{"compound": "CNi2RuSc", "space_group": "P4/mmm", "method": "r²SCAN", "cell volume per atom [A^3/atom]": 12.0}
{"compound": "H8O8SnSr2", "space_group": "P21/c", "method": "r2SCAN+rVV10", "cell volume per atom [A^3/atom]": 10.0, "measured": "volume = 9.86 Å³/atom (diffraction)"}
{"compound": "CoPtTi", "space_group": "Cmcm", "method": "r²SCAN", "cell volume per atom [A^3/atom]": 13.8}
{"compound": "NbNi2Rh", "space_group": "Pmmn", "method": "r²SCAN", "cell volume per atom [A^3/atom]": 12.9}
{"compound": "TiVInC", "space_group": "P-6m2", "method": "r²SCAN", "cell volume per atom [A^3/atom]": 14.2}
{"compound": "Cs2P4SiZn3", "space_group": "C222", "method": "r²SCAN", "cell volume per atom [A^3/atom]": 23.9}
{"compound": "ZrGeF6", "space_group": "P2/c", "method": "r2SCAN+rVV10", "cell volume per atom [A^3/atom]": 13.0}
{"compound": "Ba3Te7Th", "space_group": "Imm2", "method": "r2SCAN+rVV10", "cell volume per atom [A^3/atom]": 38.4}
{"compound": "Au4La2Si3Zn", "space_group": "P-4m2", "method": "r²SCAN", "cell volume per atom [A^3/atom]": 19.8}
{"compound": "Br6CaNaSc", "space_group": "P-31c", "method": "r2SCAN+rVV10", "cell volume per atom [A^3/atom]": 30.2}
{"compound": "FeHf5Sb3", "space_group": "P-62m", "method": "r²SCAN", "cell volume per atom [A^3/atom]": 20.2}
{"compound": "As2CuO7Zn", "space_group": "P21/c", "method": "r²SCAN", "cell volume per atom [A^3/atom]": 12.1}
{"compound": "B4NbTa2Ti", "space_group": "Pmm2", "method": "r²SCAN", "cell volume per atom [A^3/atom]": 11.1}
{"compound": "ScFeNiSi2", "space_group": "I-4m2", "method": "r²SCAN", "cell volume per atom [A^3/atom]": 13.9}
{"compound": "BaGeSe2", "space_group": "C2/c", "method": "r2SCAN+rVV10", "cell volume per atom [A^3/atom]": 31.8}
{"compound": "Li2Cu2NpTe4", "space_group": "C2/m", "method": "r2SCAN+rVV10", "cell volume per atom [A^3/atom]": 25.4}
{"compound": "CGeNb3", "space_group": "Cmcm", "method": "r²SCAN", "cell volume per atom [A^3/atom]": 14.8}
{"compound": "Cu4P3Y", "space_group": "P4/nmm", "method": "r²SCAN", "cell volume per atom [A^3/atom]": 14.6}
{"compound": "PdPt7Si2", "space_group": "I4/mmm", "method": "r²SCAN", "cell volume per atom [A^3/atom]": 15.4}
{"compound": "GaLa2Ni2", "space_group": "Cmmm", "method": "r²SCAN", "cell volume per atom [A^3/atom]": 21.5}
{"compound": "Tl2RuBr6", "space_group": "C2/m", "method": "r2SCAN+rVV10", "cell volume per atom [A^3/atom]": 29.1}
{"compound": "CoFe2Zn", "space_group": "P4/mmm", "method": "r²SCAN", "cell volume per atom [A^3/atom]": 11.8}
{"compound": "GaMg2Ni3", "space_group": "P63/mmc", "method": "r²SCAN", "cell volume per atom [A^3/atom]": 13.5}
{"compound": "BeCeGeH", "space_group": "P4/nmm", "method": "r²SCAN", "cell volume per atom [A^3/atom]": 15.2}
{"compound": "LiClO4·H2O", "space_group": "C2/c", "method": "r²SCAN", "cell volume per atom [A^3/atom]": 10.1}
{"compound": "Ga2Nb2Ta", "space_group": "P4/mbm", "method": "r²SCAN", "cell volume per atom [A^3/atom]": 16.6}
{"compound": "RbMnAlTe3", "space_group": "Cmcm", "method": "r2SCAN+rVV10", "cell volume per atom [A^3/atom]": 32.5}
{"compound": "Cu2HgO3", "space_group": "Pmmn", "method": "r²SCAN", "cell volume per atom [A^3/atom]": 12.5}
{"compound": "Cu7Mn11O24", "space_group": "C2/m", "method": "r2SCAN+U", "cell volume per atom [A^3/atom]": 10.4}
{"compound": "Ge2Pd5Y2", "space_group": "P4/mmm", "method": "r²SCAN", "cell volume per atom [A^3/atom]": 17.7}
{"compound": "Ge3NbPt4Y2", "space_group": "P-4m2", "method": "r²SCAN", "cell volume per atom [A^3/atom]": 18.7}
{"compound": "Ag2S3Zr", "space_group": "Cc", "method": "r²SCAN", "cell volume per atom [A^3/atom]": 20.1}